Computed values

| compound | space group | method | static dielectric constant | experiment |
|---|---|---|---|---|
| YInO3 | P63cm | HSE06+D3 | 12.0 | static permittivity 10 (hexagonal, 298 K, impedance analysis) |
| Ba1 Er2 O5 Zn1 | No. 62 | DFT-PBE | 22.2 | static permittivity 16.3 (ceramic, at 9.9 GHz) |
| scheelite-type lithium gadolinium fluoride | - | PBE+D3 | 8.8 | - |
| Ba3 O9 Sb2 Zn1 | No. 194 | HSEsol | 20.4 | static permittivity 13 (ceramic, at 7.7 GHz) |
| zinc-blende silver iodide | - | DFT-r2SCAN | 6.6 | static permittivity 7 (zinc blende) |
| Ba3 Mg1 O9 Sb2 | No. 194 | r2SCANh | 16.6 | static permittivity 21.5 (ceramic, at 5.1 GHz) |
| dibismuth trimolybdenum dodecaoxide | No. 14 | r2SCANh | 23.8 | static permittivity 19 (ceramic, at microwave frequency) |
| brucite Mg(OH)2 | P-3m1 | revPBE | 5.3 | static permittivity 7 (powder) |
| tarapacaite (potassium chromate) | - | r2SCAN+D4 | 6.9 | static permittivity 7.3 (298 K, at 60 MHz) |
| ceria (CeO$_{2}$) | No. 225 | DFT-r2SCAN | 28.1 | static permittivity 26 (cubic) |
| bismuth oxyselenide | No. 139 | r2SCAN+D4 | 347.0 | static permittivity 500 (single crystal, in the basal plane, infrared reflectivity fit) |
| Ruddlesden-Popper strontium orthotitanate | - | HSEsol | 48.0 | static permittivity 42 (polycrystal, microwave dielectric measurement) |
| zinc-blende gallium antimonide | No. 216 | r2SCAN+D4 | 16.3 | static permittivity 15.7 (zincblende, 298 K) |
| cristobalite-type BPO4 | I-4 | HSE06+D3 | 4.6 | - |
| B1 lithium bromide | - | r2SCAN+D3 | 12.2 | static permittivity 13.2 (NaCl type, infrared reflectivity oscillator fit) |
| zinc chromite | No. 227 | r2SCAN, with HSE06's ε∞ | 9.3 | - |